DFT results

PdCuZnAl [P4mm] was studied in PET-OMat-S (machine-learned potential) (remark: without LO-TO splitting), where its highest-frequency Γ mode without LO–TO splitting equals 284 cm^-1.
Within DFT-PBEsol, SrNiLiGa [R3m] (remark: without LO-TO splitting) is found to have a highest-frequency Γ mode without LO–TO splitting of 410 cm^-1.
K3BrI2 [P-3m1] was studied in DFT-r2SCAN (remark: without LO-TO splitting), where its highest-frequency Γ mode without LO–TO splitting equals 139 cm^-1.
Within r2SCAN+D3(BJ)-ATM, RbLiGeF6 [P312] (remark: without LO-TO splitting) is found to have a highest-frequency Γ mode without LO–TO splitting of 612 cm^-1.
Within DFT-PBEsol, AlGeO3 [P-31m] (remark: without LO-TO splitting) is found to have a highest-frequency Γ mode without LO–TO splitting of 791 cm^-1.
Within DFT-r2SCAN, MgNb2O6 [C2/m] (remark: without LO-TO splitting) is found to have a highest-frequency Γ mode without LO–TO splitting of 871 cm^-1. Measurements on MgNb2O6 (Pbcn) find a highest zone-centre phonon of 906.8 cm⁻¹ (powder, doped, Raman).
FeNi7 [Fm-3m] was studied in SevenNet-0 (machine-learned potential) (remark: without LO-TO splitting), where its highest-frequency Γ mode without LO–TO splitting equals 327 cm^-1.
Within DFT-PBEsol, Mg2ScSn [P4/mmm] (+2.4% biaxial strain in the (001) plane, other dimensions held) (remark: without LO-TO splitting) is found to have a highest-frequency Γ mode without LO–TO splitting of 256 cm^-1.